Simulation summary

Formula, Space group, Case, measured, Method, Remark, Result
Pb2SSe, Amm2, -, -, revPBE, doubtful: it includes the strain energy of another functional's geometry, ΔEf -0.52 eV/atom
ZnCdSe2, Cm, -0.8% (001) biaxial strain, "unstrained ZnCdSe2 (alloy, F-43m): band gap 2.1 eV (experimental value quoted from Adachi's 2009 compilation)", PBEsol, -, theoretical lowest direct band-gap energy E_dir 0.760 eV
AlAuCs2I6, P4/mmm, -, -, PET-OMAD-S (machine-learned potential), -, K0 24 GPa
MgCdSSe, R3m, -, -, PBEsol, -, calculated density 4.074 g/cm3; average nearest-neighbor distance 2.518 Å; lattice constant a 4.149 Å; unit cell dimension c 20.32 Å; average of the 4 shortest interatomic distances from the Mg site 2.510 Å